K4P3 (Cmcm): theory against experiment

Volume: calculated: PET-OMat-S (machine-learned potential) 30.88 Å³/atom; r2SCAN+rVV10 29.26 Å³/atom; r²SCAN 30.01 Å³/atom; PET-MAD-S 1.6 (machine-learned potential) 29.82 Å³/atom; GGA-PBEsol 29.34 Å³/atom; PBE+D3(BJ) 28.74 Å³/atom; GGA-PBE 30.95 Å³/atom | measured: 29.86 Å³/atom (diffraction)